DFT results

rhombohedral La5 O9 Y1 (space group R3, #146), +3.6% biaxial strain in the (0001) plane, other dimensions held by HSE06@PBE -> theoretical smallest direct gap 5.524 eV
B2 RuAl (space group Pm-3m) by LDA -> volume 12.9 Å³ per atom; vs experiment: volume = 13.39 Å³/atom (diffraction)
trigonal Al8 S1 Se3 Te4 (space group P3m1, #156) by r²SCAN+D3(BJ) -> volume 27.5 Å³ per atom
Mg2ZnO3 (space group P-3m1), +3% biaxial strain in the (0001) plane by GGA-PBEsol -> lattice constant a 3.086 Å, lattice constant c 7.192 Å, density 4.534 g/cm³, mean distance to the nearest neighbour 2.139 Å, shortest distance from Mg to its first shell of neighbours 2.131 Å, longest distance from Mg to its first shell of neighbours 2.149 Å
orthorhombic Ba1 O6 Pb1 Sn2 (space group Pmm2, #25) by PBE+D3(BJ) -> volume 14.4 Å³ per atom
S1 Sb2 Se1 Te1, 2D form, +4.5% biaxial strain in its plane by PBE+D3(BJ) -> energy relative to the unstrained cell 30.20 meV/atom, mean in-plane stress, positive in tension 3.460 N/m
alpha-Si3N4 (space group P31c), -1% biaxial strain in the (0001) plane by GGA-PBEsol -> electron effective mass 0.70 electron masses; vs experiment: Si3N4 (amorphous): electron mass = 0.5 m_e (film, approximate value)
orthorhombic Co7 Cu3 (space group Amm2, #38), +2% uniaxial strain along [010], other dimensions held by GGA-PBEsol -> density of states within about 0.2 eV of the Fermi level 0.817 states/eV per atom, spin polarisation near the Fermi level -55.76 %, largest spin moment on one atom 1.657 μB, energy relative to the unstrained cell 4.763 meV/atom, uniaxial stress, positive in tension 6.642 GPa